First-principles data

Q: What does r²SCAN+rVV10 give for Mg9Se8I2 (R-3m) (remark: without LO-TO splitting)?
A: The highest optical phonon frequency at Γ is 331 cm-1.

Task: estimate the r²SCAN+rVV10 result for RbBr3 (P4/mmm) (remark: without LO-TO splitting).
Answer: highest optical phonon frequency at Γ 175 cm-1

Q: What does DFT (r2SCAN) give for Bi₂SeS₂ (No. 164) (remark: without LO-TO splitting)?
A: The highest optical phonon frequency at Γ is 256 cm-1.

Task: estimate the DFT (r2SCAN) result for AlLiCs₂F₆ (No. 225) (remark: without LO-TO splitting).
Answer: highest optical phonon frequency at Γ 519 cm-1

When RbCl (Fm-3m) is measured, the highest zone-centre phonon is 118 cm⁻¹ (film, far-infrared transmission).
Task: estimate the r²SCAN+rVV10 result for CsCl-type rubidium chloride (remark: without LO-TO splitting).
Answer: highest optical phonon frequency at Γ 116 cm-1

Q: What does r²SCAN+rVV10 give for ZrO(OH)₂·6H₂O (No. 10) (remark: without LO-TO splitting)?
A: The highest optical phonon frequency at Γ is 3797 cm-1.

Q: What does r²SCAN+rVV10 give for Pb₂BaP₂ (No. 164) (remark: without LO-TO splitting)?
A: The highest optical phonon frequency at Γ is 280 cm-1.

Task: estimate the HSE06+D3 result for SnKAs (No. 160) (remark: without LO-TO splitting).
Answer: highest optical phonon frequency at Γ 230 cm-1

Task: estimate the DFT (r2SCAN) result for scandium(III) selenide (No. 162) (remark: without LO-TO splitting).
Answer: highest optical phonon frequency at Γ 346 cm-1

Task: estimate the r²SCAN+rVV10 result for Pb₂TlS₂Br (No. 12) (remark: without LO-TO splitting).
Answer: highest optical phonon frequency at Γ 243 cm-1

Q: What does DFT (r2SCAN) give for sodium hexafluoroyttrate (No. 146) (remark: without LO-TO splitting)?
A: The highest optical phonon frequency at Γ is 458 cm-1.

Task: estimate the DFT (r2SCAN) result for SnZrF₆ (No. 225) (remark: without LO-TO splitting).
Answer: highest optical phonon frequency at Γ 605 cm-1

Experimentally, TiO2 (P42/mnm) has a highest zone-centre phonon of 828 cm⁻¹ (300 K, polarised Raman).
Task: estimate the r²SCAN+rVV10 result for titanium dioxide-II (remark: without LO-TO splitting).
Answer: highest optical phonon frequency at Γ 828 cm-1

Q: What does DFT (r2SCAN) give for lithium sodium sulfate (No. 82) (remark: without LO-TO splitting)?
A: The highest optical phonon frequency at Γ is 1116 cm-1.

Task: estimate the DFT (r2SCAN) result for AuScS2 (R-3m) (remark: without LO-TO splitting).
Answer: highest optical phonon frequency at Γ 416 cm-1

Task: estimate the r²SCAN+rVV10 result for Sb₂TeSe₂ (No. 164) (remark: without LO-TO splitting).
Answer: highest optical phonon frequency at Γ 197 cm-1

Experimentally, GeSb2Te4 (alloy, R-3m) has a highest zone-centre phonon of 172.5 cm⁻¹ (film, Raman scattering at 633 nm).
Q: What does r²SCAN+rVV10 give for hexagonal GST124 (No. 166) (remark: without LO-TO splitting)?
A: The highest optical phonon frequency at Γ is 173 cm-1.

Q: What does r²SCAN+rVV10 give for AuNaTe₂ (No. 127) (remark: without LO-TO splitting)?
A: The highest optical phonon frequency at Γ is 178 cm-1.

Q: What does DFT (r2SCAN) give for cesium aluminum molybdate (No. 164) (remark: without LO-TO splitting)?
A: The highest optical phonon frequency at Γ is 1015 cm-1.

Task: estimate the DFT (r2SCAN) result for HfBeF₆ (No. 1) (remark: without LO-TO splitting).
Answer: highest optical phonon frequency at Γ 890 cm-1

Q: What does DFT (r2SCAN) give for LuOBr (P4/nmm) (remark: without LO-TO splitting)?
A: The highest optical phonon frequency at Γ is 579 cm-1.

Task: estimate the DFT (r2SCAN) result for AlInK₂F₈ (No. 1) (remark: without LO-TO splitting).
Answer: highest optical phonon frequency at Γ 664 cm-1

Q: What does DFT (r2SCAN) give for PtNa₂S₂ (No. 36) (remark: without LO-TO splitting)?
A: The highest optical phonon frequency at Γ is 356 cm-1.

Task: estimate the DFT (r2SCAN) result for CdNaP (No. 194) (remark: without LO-TO splitting).
Answer: highest optical phonon frequency at Γ 284 cm-1

Q: What does DFT (r2SCAN) give for cesium lanthanum double tungstate (No. 126) (remark: without LO-TO splitting)?
A: The highest optical phonon frequency at Γ is 963 cm-1.

Task: estimate the DFT (PBEsol) result for TlScOF2 (P4/mmm) (remark: without LO-TO splitting).
Answer: highest optical phonon frequency at Γ 390 cm-1

Task: estimate the DFT (r2SCAN) result for BaCu2O4 (I41/a) (remark: without LO-TO splitting).
Answer: highest optical phonon frequency at Γ 675 cm-1

Q: What does DFT (r2SCAN) give for MgAl2Se4 (R-3m) (remark: without LO-TO splitting)?
A: The highest optical phonon frequency at Γ is 477 cm-1.

Task: estimate the r²SCAN+rVV10 result for NaGeBO₄ (No. 161) (remark: without LO-TO splitting).
Answer: highest optical phonon frequency at Γ 1090 cm-1

Q: What does r²SCAN+rVV10 give for InZn₂AgTe₄ (No. 121) (remark: without LO-TO splitting)?
A: The highest optical phonon frequency at Γ is 181 cm-1.